Computed values

Crystal  Symmetry  System  measured  Functional  Remark  Result
ordered Sn0.5Si0.5C  R3m  -  -  PBE  -  bulk modulus K 158 GPa
MnLu2O4  P4/ncc  -  -  PBE+U  -  a-axis length 7.914 Å; length of lattice vector c 5.857 Å
ordered InGa0.5Al0.5O3  Cm  +2% equibiaxial strain in (001), other strain components zero  -  SevenNet-0 (machine-learned potential)  -  strain energy 8.120 meV per atom; average in-plane normal stress (+ tensile, − compressive) 5.055 GPa
NaCl-type indium(II) telluride  -  1 GPa  InTe (Fm-3m) at ambient pressure: volume = 29.22 Å³/atom (diffraction)  r²SCAN  -  cell volume per atom 29.6 Å3/atom
HfCuNaSe3  Pnma  +3.6% strain along the [001] axis, no transverse cell relaxation  -  PBEsol  -  average nearest-neighbor distance ⟨dNN⟩ 2.603 Å; smallest first-neighbour distance of selenium 2.427 Å; maximum first-shell Se–neighbour separation r_max 3.009 Å
ordered LiTa0.5Nb0.5O3  P4/m  -  -  PBE  -  formation energy from the elements -2.69 eV per atom
Al3As2Sb  I-4m2  -  -  SevenNet-0 (machine-learned potential)  -  formation energy from the elements -0.38 eV per atom
Sn3SSe2  P-3m1  -  -  r2SCAN+rVV10  -  density of electronic states g(E) within roughly 0.2 eV on either side of the Fermi level 0.383 states/eV per atom
CO2  P6222  -  -  r²SCAN  -  calculated lowest direct band-gap energy E_dir 7.043 eV
Ti2LaCsS6  P-6m2  -  -  SevenNet-l3i5 (machine-learned potential)  without LO-TO splitting  maximum zone-center phonon frequency (no LO-TO splitting) 413 1/cm
Fe13Y3Si2  P6/mmm  -  -  PBE  -  formation energy from the elements -0.20 eV per atom
moly disulfide  -  ultrathin sheet  -  PBE  -  conduction band minimum below the vacuum level 4.28 eV
Ni2OSBr2  Pmm2  3 GPa  -  LDA  -  cell volume per atom 16.3 Å3/atom
cobalt monotelluride  P6_3/mmc  -  -  PBE  -  density of electronic states g(E) within roughly 0.2 eV on either side of the Fermi level 0.778 states/eV per atom
ordered Al0.5In0.5GaO3  P-3m1  -  -  PBEsol  -  calculated lowest direct band-gap energy E_dir 2.211 eV
ordered In1.5Al0.5O3  R3  under biaxial strain of +1.5% in the (11-20) plane  -  r²SCAN  -  electron effective mass m* 0.23 m_e
B6P5N  Cm  -  -  r2SCAN+rVV10  -  direction-averaged hole mass mh (harmonic mean) 0.298 m_e
Sn2NiAuSr  P4/nmm  -  -  PBE  -  cell volume per atom 23.0 Å3/atom
Ti2Hf2CN3  R3m  -  -  LDA  -  formation energy from the elements -2.08 eV per atom
Al2Ga3InN6  Cm  under biaxial strain of -1.5% in the (010) plane  -  PBEsol  -  strain energy 6.065 meV per atom; average in-plane normal stress (+ tensile, − compressive) -5.429 GPa
PtMoTi2Si4  Pm  -  -  PET-MAD-S 1.6 (machine-learned potential)  -  bulk modulus K 154 GPa
BiSbSeTe2  Cm  +1% biaxial strain in the (001) plane  -  r2SCAN0  -  calculated energy gap 1.20 eV
Ge2Y2Te5  P-3m1  uniaxial strain ∥ [1-100]: -1.5%  -  rev-vdW-DF2  -  electron effective mass m* 0.25 m_e
CaCdO2  P4/mmm  -  -  PBE  -  crystal density 5.119 g/cm3; average nearest-neighbor distance ⟨dNN⟩ 2.290 Å; a-axis length 4.313 Å; length of lattice vector c 3.217 Å; average Cd-site bond length (4 nearest neighbors) 2.157 Å